PBE gives cubic perovskite SrCoO3 (Pm-3m) a lattice constant a of 3.832 Å, a density of 5.743 g/cc, an average nearest-neighbour interatomic distance of 2.075 Å, a shortest bond length from Sr to its first coordination sphere of 2.709 Å and a distance from strontium to the furthest atom in its first coordination sphere of 2.709 Å. Measurements on SrCoO3 (Pm-3m) find a = 3.855 Å (cubic perovskite) and a density of 5.605 g/cm³ (perovskite, from unit-cell volume).
PBEsol predicts that CoPt2Ni (R-3m, No. 166) has a lattice constant a of 2.670 Å, a c lattice constant of 25.32 Å, a density of 16.19 g/cc and an average nearest-neighbour interatomic distance of 2.609 Å.
PBEsol gives ordered CoSi0.25Ge0.75 (R3, No. 146) a lattice constant a of 6.414 Å, a c lattice constant of 7.793 Å, a density of 8.643 g/cc and an average nearest-neighbour interatomic distance of 2.330 Å.
LDA predicts that ReMoO6 (P4/mmm, No. 123) (under biaxial strain of +2% in the (001) plane) has a lattice constant a of 5.399 Å, a c lattice constant of 3.728 Å, a density of 5.778 g/cc, an average nearest-neighbour interatomic distance of 1.873 Å and a relative change in the (001) interplanar spacing of -0.293 %.
PBEsol gives Zn2SnSiO6 (R3, No. 146) (under biaxial strain of +0.8% in the (0001) plane) a lattice constant a of 5.118 Å, a c lattice constant of 13.61 Å, a density of 6.027 g/cc, an average nearest-neighbour interatomic distance of 1.882 Å, a shortest bond length from O to its first coordination sphere of 1.792 Å and a distance from oxygen to the furthest atom in its first coordination sphere of 2.045 Å.
PBE+D3(BJ) gives As2Se3 (C2/m) a lattice constant a of 13.25 Å, a b of 3.746 Å, a c lattice constant of 9.281 Å, a density of 5.607 g/cc, an average nearest-neighbour interatomic distance of 2.532 Å and a β (conventional cell) of 95.96 degrees. In the lab, As2Se3 (C2/m) shows a = 13.37, b = 3.73, c = 9.31 Å (powder, diffraction, on the paper's own axes). In the lab, As2Se3 (monoclinic, P21/c) shows a density of 4.85 g/cm³ (single crystal, 293 K).
PBE+D3(BJ) predicts that SiO2 (silicon(IV) oxide) (Ibam, No. 72) (pressure: 8 GPa) has a lattice constant a of 4.653 Å, a b of 5.800 Å, a c lattice constant of 4.681 Å, a density of 3.160 g/cc, an average nearest-neighbour interatomic distance of 1.661 Å and an avg. NN distance at the O site (2 neighbors) of 1.661 Å. As measured, SiO2 (phase not stated) at ambient pressure has a density of 2.65 g/cm³ (crystalline).
PBE gives ScInN2 (Cm) (-0.75% uniaxial strain along [010]) a lattice constant a of 16.87 Å, a b of 3.253 Å, a c lattice constant of 5.676 Å, a density of 6.367 g/cc, an average nearest-neighbour interatomic distance of 2.272 Å and a shortest bond length from In to its first coordination sphere of 2.323 Å.
PBE+D3(BJ) gives BiPF10 (P-1, No. 2) (under biaxial strain of +2% in the (010) plane) a lattice constant a of 5.292 Å, a b of 5.352 Å, a c lattice constant of 7.518 Å, a density of 3.829 g/cc, an average nearest-neighbour interatomic distance of 1.789 Å and a shortest bond length from Bi to its first coordination sphere of 1.986 Å.
PBEsol gives 2H-indium monoarsenide (under biaxial strain of -2% in the (0001) plane) a lattice constant a of 4.213 Å, a c lattice constant of 7.145 Å, a density of 5.739 g/cc, an average nearest-neighbour interatomic distance of 2.607 Å, a shortest bond length from In to its first coordination sphere of 2.607 Å and a distance from indium to the furthest atom in its first coordination sphere of 2.635 Å. In the lab, unstrained InAs (cubic, F-43m) shows a density of 5.67 g/cm³ (298 K). In the lab, unstrained InAs (wurtzite, P63mc) shows a = 4.274 Å.
PBE+D3(BJ) gives Sb2Te3 (diantimony tritelluride) (R-3m, No. 166) a lattice constant a of 4.274 Å, a c lattice constant of 29.82 Å, a density of 6.614 g/cc and an average nearest-neighbour interatomic distance of 3.035 Å. Experiment gives it a = 4.267, c = 30.451 Å (Bi2Te3-type rhombohedral, 300 K, hexagonal setting, neutron powder diffraction) and a density of 6.5 g/cm³ (rhombohedral).
PBE+D3(BJ) predicts that NbWMo2Se8 (Imm2, No. 44) has a lattice constant a of 3.318 Å, a b of 25.23 Å, a c lattice constant of 5.745 Å, a density of 7.598 g/cc and an average nearest-neighbour interatomic distance of 2.538 Å.
PBEsol gives Cu2InGaO4 (P-3m1, No. 164) (under biaxial strain of -1.2% in the (0001) plane) a lattice constant a of 3.100 Å, a c lattice constant of 11.62 Å, a density of 6.452 g/cc, an average nearest-neighbour interatomic distance of 1.898 Å, a shortest bond length from In to its first coordination sphere of 2.139 Å and a distance from indium to the furthest atom in its first coordination sphere of 2.139 Å.
PBEsol predicts that Mg2Zn3O5 (Imm2) (-1.5% uniaxial strain along [100]) has a lattice constant a of 3.195 Å, a b of 16.13 Å, a c lattice constant of 4.577 Å, a density of 4.572 g/cc, an average nearest-neighbour interatomic distance of 1.967 Å and a shortest bond length from O to its first coordination sphere of 1.960 Å.
PBE predicts that Nb2Co3Ag (R-3m, No. 166) (-1.5% [1-100] uniaxial strain) has a lattice constant a of 4.807 Å, a c lattice constant of 12.65 Å, a density of 9.165 g/cc, an average nearest-neighbour interatomic distance of 2.553 Å, a shortest bond length from Nb to its first coordination sphere of 2.794 Å and a distance from niobium to the furthest atom in its first coordination sphere of 3.109 Å.
PBE gives ZrNb2TiSi4 (Pmm2, No. 25) (pressure: 2.5 GPa) a lattice constant a of 3.645 Å, a b of 7.596 Å, a c lattice constant of 4.588 Å, a density of 5.717 g/cc, an average nearest-neighbour interatomic distance of 2.623 Å and a shortest bond length from Si to its first coordination sphere of 2.600 Å.